Simulation summary

| Formula | Space group | Case | experiment | Theory | Remark | Result |
|---|---|---|---|---|---|---|
| rhombohedral AlZnAsSe | R3m | - | - | DD-r2SCANH with spin-orbit coupling | - | excess of the least direct gap over the band gap by DD-r2SCANH 0.00 eV |
| AlB2-type CrB2 | P6/mmm | - | volume = 7.82 Å³/atom (diffraction) | DFT-r2SCAN | - | volume 7.8 Å³/atom |
| PbPt3O7 | R-3 | - | - | DFT-r2SCAN | - | shear modulus 25 GPa; Young's modulus 64 GPa |
| PaOs3B | Pm-3m | - | - | r2SCAN+rVV10 | - | shear modulus 150 GPa; Young's modulus 385 GPa |
| tetragonal intermetallic Ni5Cu2Be5Zn2 | P4/mmm | - | - | phonons alone in r2SCAN, at 300 K | - | mean free path of electrons at 300 K in r2SCAN 20.6 nm |
| orthorhombic PdPt2Se3 (palladium platinum selenide) | Pccm | - | - | DFT-HSE06 | - | formation energy -0.40 eV/atom |
| MgZr4N6 | C2 | - | - | DFT-HSE06 | - | volume 12.7 Å³/atom |
| hexagonal ScSe (scandium selenide) | P63/mmc | - | - | linear response in r2SCAN | - | electron-phonon coupling λ 0.34 |
| tetragonal PdAl2O4 (palladium aluminum oxide) | I-42d | - | - | DFT-r2SCAN | - | bulk modulus 127 GPa |
| rhombohedral Si17C18 | R3 | - | - | DFT-r2SCAN | - | static dielectric constant 9.9 |
| Li4MgZr15N20 | Pm | - | - | DFT-r2SCAN | - | calculated band gap 0.00 eV |
| hexagonal TaNb3S8 (tantalum niobium sulfide) | P-6m2 | - | - | vdW-DF-cx | - | formation energy -1.13 eV/atom |
| rhombohedral CaZrB2O6 | R-3 | - | - | DFT-r2SCAN | - | shear modulus 59 GPa; Young's modulus 152 GPa |
| beta-B2O3 | Cmc21 | - | B2O3 (phase not stated): formation enthalpy = -1272.8 kJ/mol (298 K, crystalline) | DFT-HSE06 | - | formation energy -2.47 eV/atom |
| CsInO | P3121 | - | - | r2SCAN+rVV10 | - | density 4.80 g/cm³; cohesive energy 3.31 eV/atom |
| cubic intermetallic Zr3Sn | Pm-3m | - | - | r2SCAN+rVV10 | - | density 7.38 g/cm³; energy above competing phases 27 meV/atom; cohesive energy 5.77 eV/atom; states at Fermi level 0.99 per eV per atom |
| rhombohedral MgHfS3 (magnesium hafnium sulfide) | R3c | - | - | an optimally tuned hybrid with spin-orbit coupling | - | calculated band gap 2.93 eV |
| cubic YPd3Se4 (yttrium palladium selenide) | Pm-3n | - | - | DFT-r2SCAN | - | net magnetic moment 0.00 μB/atom |
| tetragonal SnCa3Se2S2 | P4/mmm | - | - | r2SCAN+rVV10 | - | bulk modulus 58 GPa |
| tetragonal CaRh2Si2 (calcium rhodium silicide) | I4/mmm | (1 0 4) surface plane | - | DFT-PBEsol | - | surface energy 1.56 J/m2 |
| tetragonal CdMgGe2As4 | I-4 | - | - | DFT-HSE06 | - | calculated least direct gap 1.11 eV |
| triclinic Ra2BaCoO6 | P-1 | - | - | r2SCAN+U | - | volume 18.6 Å³/atom |
| orthorhombic Ti3GeN | Cmcm | - | - | DFT-r2SCAN | - | bulk modulus 180 GPa |
| SrBiTi2O6 | Fm-3m | - | - | DFT-r2SCAN | - | density 6.73 g/cm³; energy above competing phases 167 meV/atom; cohesive energy 5.83 eV/atom; states at Fermi level 0.42 per eV per atom |
| orthorhombic NbKO3 | - | - | - | r2SCAN, an upper bound | - | depth of the polar well 9.2 meV per atom; barrier to reversing the polarisation 9.2 meV per atom |
| orthorhombic Cu2SiTe3 | Cmc21 | - | Cu2SiTe3 (cubic): density = 5.47 g/cm³ (possibly tetragonal) | r2SCAN+rVV10 | - | density 5.81 g/cm³; energy above competing phases 29 meV/atom; cohesive energy 3.51 eV/atom |
| cubic PdO2 (palladium oxide) | Fd-3m | - | - | DD-r2SCANH with spin-orbit coupling | - | excess of the least direct gap over the band gap by DD-r2SCANH 0.01 eV |
| monoclinic Cs12Cu5V6O24 (cesium copper vanadium oxide) | C2/m | - | - | r2SCAN+U | - | volume 23.2 Å³/atom |
| GeTeS2 | Pbcm | - | - | r2SCAN+rVV10, for the best-conducting or the mean polarisation | - | photon energy at which transitions between bands give an ε2 of 1 for the best-conducting or the mean polarisation 0.56 eV; energy of the lowest plasmon for the best-conducting or the mean polarisation 2.55 eV |
| orthorhombic Pd6Ti3CaSr2Sb6 | Fdd2 | (0 0 1) surface plane | - | DFT-r2SCAN | - | surface energy 0.82 J/m2 |
| tetragonal Ir2Pt6BeSi3 (iridium platinum beryllium silicide) | P-4m2 | (1 0 1) surface plane | - | DFT-r2SCAN | - | surface energy 2.07 J/m2 |
| triclinic In4ZnMgGe2N8 | P1 | - | - | r2SCANh | without LO-TO splitting | highest zone-center phonon frequency 733 cm-1 |